Computed values

| formula | space group | case | method | remark | result | measured |
|---|---|---|---|---|---|---|
| Ta2W6NbMo | Amm2 | - | r2SCAN | - | volume per atom 16 Å3/atom | - |
| BeZrIrAl | F-43m | - | MACE-MPA-0 (machine-learned potential) | - | polycrystalline P-wave velocity 5.296 km/s; transverse acoustic velocity v_T in polycrystalline form 2.407 km/s; Debye temperature from elastic wave velocities 328.0 K | - |
| RbInP | C2/m | - | HLE17 | - | hole effective mass (harmonic mean over directions) 0.579 m_e | - |
| SrNiGe2 | Cmcm | - | PET-OMat-S (machine-learned potential) | - | volume per atom 20 Å3/atom | - |
| C13H12Cl2N2OZn | P-1 | - | rVV10 | doubtful: the cell isn't fully relaxed | volume per atom 11 Å3/atom | volume 11.85 Å³/atom (293 K, diffraction) |
| TaHf2Se6 | C2/m | - | HSE06+D3(BJ) | doubtful: it includes the strain energy of another functional's geometry | ΔH_f -1.3 eV/atom | - |
| LaIrH6 | R-3m | - | TM | - | hole effective mass (harmonic mean over directions) 0.473 m_e | - |
| PtAl4Sn | P4/mmm | - | r2SCAN+SOC | - | D(E) averaged from about 0.2 eV below to about 0.2 eV above E_F 0.218 states/eV per atom | - |
| hcp Ru | P63/mmc | -1.6% biaxial strain parallel to (0001) | r2SCAN | doubtful | strain energy per atom 15.82 meV/atom | - |
| NbWFe2Co8 | P-4m2 | - | r2SCAN | - | net magnetization 1.4 μB per atom | - |
| NdPt2Zn3 | P6/mmm | - | PBEsol | - | calculated density 11.68 g/cm³; ⟨d_NN⟩ 2.685 Å; lattice parameter along the a axis 5.345 Å; c 4.197 Å; Nd-site bond length averaged over the 18 nearest neighbours 3.294 Å | - |
| InSbSe2 | R3m | - | HLE17 | - | conduction-band effective mass 0.30 m_e | - |
| WN | P63mc | -0.8% biaxial strain parallel to (0001) | r2SCAN | - | ε_⊥ (normal to the (0001) plane) 0.589 % | - |
| Ba4PtLi | C2/m | - | BEEF-vdW | - | volume per atom 51 Å3/atom | - |
| Zr4GaPbC2 | P-6m2 | - | SevenNet-l3i5 (machine-learned potential) | - | ΔH_f -0.7 eV/atom | - |
| Y3GeC | Pm-3m | - | r2SCAN | - | D(E) averaged from about 0.2 eV below to about 0.2 eV above E_F 0.425 states/eV per atom | - |